DFT results

ZnCr2O7 (space group #4) by r2SCAN → E_form -1.68 eV/atom
Ca8IrGa2 (space group C2/m) by r2SCAN → E_form -0.31 eV/atom
Ni5AuTe8 (space group F-43m) by r2SCAN → E_form -0.19 eV/atom
B11 TiAg by r2SCAN → E_form -0.03 eV/atom; vs observed: formation enthalpy = -3.199 kJ/mol, or -0.01658 eV/atom (powder, direct synthesis calorimetry)
CsGaHP3O10 (space group Pca21) by r2SCAN → E_form -2.27 eV/atom
Ba4Pt3O9 (space group #1) by r2SCAN → E_form -1.93 eV/atom
Fe3(BO3)2 (space group Pnnm) by r2SCAN+U → E_form -2.04 eV/atom
CsCeReN4 (space group #11) by r2SCAN → E_form -0.79 eV/atom
Hf4CuAu (space group #123) by r2SCAN → E_form -0.30 eV/atom
SrLaGa4 (space group #191) by r2SCAN → E_form -0.72 eV/atom
KAgHF6 (space group #1) by r2SCAN → E_form -1.63 eV/atom
Rb3TiSe3 (space group #12) by r2SCAN+rVV10 → E_form -1.41 eV/atom
MgIrBr6 (space group #12) by r2SCAN+rVV10 → E_form -0.77 eV/atom
Pd14PtAg (space group #38) by r2SCAN → E_form 0.01 eV/atom
BaSrPd4In2 (space group P-6m2) by r2SCAN → E_form -0.69 eV/atom
Fr3FeBr5 (space group Ibam) by r2SCAN+U+rVV10 → E_form -1.63 eV/atom
Li2SrAsH (space group #63) by r2SCAN → E_form -0.89 eV/atom
Sc8GaC4 (space group #87) by r2SCAN → E_form -0.56 eV/atom
Sc5NiAg4 (space group #123) by r2SCAN → E_form -0.29 eV/atom
Cs2MnNb6Cl18 (space group #148) by r2SCAN+U → E_form -1.69 eV/atom
Ni2HfSb (space group P63/mmc) by r2SCAN → E_form -0.54 eV/atom
K2Mg3SiAs4 (space group #21) by r2SCAN+rVV10 → E_form -0.67 eV/atom
SrLaY2Ru (space group P4/mmm) by r2SCAN → E_form -0.14 eV/atom
RbNa3Ag2Bi2 (space group Pm) by r2SCAN+rVV10 → E_form -0.31 eV/atom